Calculated properties

r2SCAN+D3(BJ) run on Ti₃S₂O₄ (C2/m, #12) finished: ΔHf = -2.6 eV/atom
PBEsol run on cesium metatantalate (Pm3̄m, #221) (remark: doubtful) finished: softest optical mode frequency at q = 0 (negative if unstable) = -226.5 1/cm
r²SCAN run on hexagonal molybdenum monophosphide, (112̄0)-plane biaxial strain: -1% finished: average volume per atom = 14 A^3/atom [expt.: unstrained MoP (P-6m2): volume 14.35 Å³/atom (diffraction)]
PET-OMAD-S (machine-learned potential) run on strontium monoselenide (P6₃/mmc, #194) finished: G_VRH = 26.84 GPa, modulus of elasticity (Hill average) = 66.79 GPa, C11 = 73.14 GPa, C12 = 29.56 GPa, C13 = 22.27 GPa, C33 = 99.03 GPa